First-principles data

crystal  space group  system  theory  remark  top optical phonon [cm⁻¹]  measured
InGa$_{2}$Al$_{3}$P$_{6}$  Pm, no. 6  -  PET-OMat-S+D3(BJ) (machine-learned potential)  without LO-TO splitting  457  -
Pb$_{2}$SnTiO$_{6}$  Pmm2, no. 25  -  MACE-MPA-0 (machine-learned potential)  without LO-TO splitting  681  -
BaCaZr$_{2}$O$_{6}$  Fm$\bar{3}$m, no. 225  -  PBEsol+U  without LO-TO splitting  838  -
ZrCoSi$_{2}$  Pmn2$_{1}$, no. 31  -  PET-OMat-S (machine-learned potential)  without LO-TO splitting  419  -
MgTe  Fm-3m  -  PBEsol  without LO-TO splitting  156  MgTe (phase not stated): zone-centre TO phonon = 235 cm⁻¹ (300 K, Raman spectroscopy)
YP  Fm$\bar{3}$m, no. 225  -  PBEsol  without LO-TO splitting  257  -
CdMnS$_{2}$  R3m, no. 160  -  PET-OMat-S (machine-learned potential)  not the ground state; without LO-TO splitting  295  -
Sc$_{4}$AlN$_{5}$  R$\bar{3}$m, no. 166  -  PET-OMAD-S (machine-learned potential)  without LO-TO splitting  680  -
Ba$_{4}$Zr$_{3}$SnO$_{12}$  P4/mmm, no. 123  under biaxial strain of -2% in the (001) plane  PBEsol  without LO-TO splitting  690  -
Ir$_{2}$N  P6$_{3}$/mmc, no. 194  -  PET-MAD-S 1.6 (machine-learned potential)  without LO-TO splitting  239  -
tetragonal BaTiO3  P4mm  +1.8% shear strain between [110] and [001]  PBEsol  without LO-TO splitting  533  unstrained BaTiO3 (tetragonal perovskite, P4mm): highest zone-centre phonon = 520 cm⁻¹ (powder, 300 K, Raman spectroscopy)
Mg$_{4}$TiSiO$_{8}$  F$\bar{4}$3m, no. 216  -  PBEsol  without LO-TO splitting  803  -
berndtite (SnS$_{2}$)  P$\bar{3}$m1, no. 164  ε = -3% along [11$\bar{2}$0], all other strain components zero  PBE+D3(BJ)  without LO-TO splitting  343  unstrained SnS2 (P-3m1): highest zone-centre phonon = 339 cm⁻¹ (single crystal, room-temperature far-infrared reflectivity)
KLaZr$_{2}$O$_{6}$  P4/mmm, no. 123  -  r2SCAN  without LO-TO splitting  760  -
ScAlN$_{2}$  P4/mmm, no. 123  under biaxial strain of +3% in the (100) plane  PBE  without LO-TO splitting  556  -
Al$_{2}$Cu  P$\bar{3}$m1, no. 164  -  EAM (force field)  without LO-TO splitting  327  -